First-principles data

AgIn32As7P24 in Cmm2 by r2SCAN+rVV10 -> density ρ 5.02 g/cm^3, signed distance to the hull of all other phases (positive above) 41 meV per atom, cohesive energy E_c 3.34 eV/atom
ZnGa₂O₄ spinel(110) surface by r2SCAN -> surface formation energy 1.65 J m⁻²
Hf₃Ge₂(211) surface in P4/mbm, no. 127 by r2SCAN -> WF 3.88 eV
rock-salt ZrC in Fm3̄m, no. 225 by r2SCAN+rVV10 -> V/N 13.0 Å^3/atom [lab value: volume = 12.98 Å³/atom (298 K, diffraction)]